DFT results

crystal, symmetry, case, functional, remark, result, experiment
orthorhombic HfWO4, Cmmm, -, GGA-PBE, -, DOS near EF (about ±0.2 eV) 0.704 states/eV per atom, -
monoclinic MoVSi4, C2/m, -, r²SCAN, -, DOS near EF (about ±0.2 eV) 0.333 states/eV per atom, -
TaTiSi2, Cmmm, "+1.6% biaxial strain in the (010) plane, other dimensions held", DFT-LDA, -, DOS near EF (about ±0.2 eV) 0.535 states/eV per atom; E_strained − E_unstrained 10.64 meV/atom; direction-averaged in-plane stress σip (positive for tension) 7.041 GPa, -
cubic Co, Fm-3m, +1.5% uniaxial strain along [111], WC, -, DOS near EF (about ±0.2 eV) 1.127 states/eV per atom; average vF 3.847 10⁵ m/s; spin polarization ratio near the Fermi energy -73.57 %; largest on-site spin moment 1.736 μ_B; E_strained − E_unstrained 2.714 meV/atom; uniaxial tensile stress (negative in compression) 5.989 GPa, "Co (cubic close-packed (fcc), nanocrystalline, Fm-3m): ordered moment 1.8 μB (film, 21.6 nm, for Co, 300 K, SQUID magnetometry)"
NbSnTe4, P2/m, -, PBE+D3(BJ), -, DOS near EF (about ±0.2 eV) 0.467 states/eV per atom, -
orthorhombic PtIrW5Nb, Pmm2, -, revPBE, -, DOS near EF (about ±0.2 eV) 1.045 states/eV per atom, -
hexagonal close-packed Al, -, +1.5% shear strain between [1-100] and [11-20], DFT-LDA, doubtful: the differences between the cells may be largely numerical noise or rounding, DOS near EF (about ±0.2 eV) 0.413 states/eV per atom; average vF 15.11 10⁵ m/s, -
tetragonal Nb5Te4, I4/m, -, vdW-DF, -, DOS near EF (about ±0.2 eV) 0.627 states/eV per atom, -
orthorhombic InB3N3Sb, Pmm2, -, revPBE+D3(BJ), -, DOS near EF (about ±0.2 eV) 0.185 states/eV per atom, -
rhombohedral Zr2CN, R-3m, -, GGA-PBE, -, DOS near EF (about ±0.2 eV) 0.256 states/eV per atom; average vF 8.060 10⁵ m/s, -
tetragonal SnHg2Se2Te, I4/mmm, on the lattice of Pb2SnSe2Te, GGA-PBE, -, DOS near EF (about ±0.2 eV) 0.325 states/eV per atom, -
monoclinic MoWSi4, C2/m, -1% biaxial strain in the (001) plane, PW91, -, DOS near EF (about ±0.2 eV) 0.083 states/eV per atom, -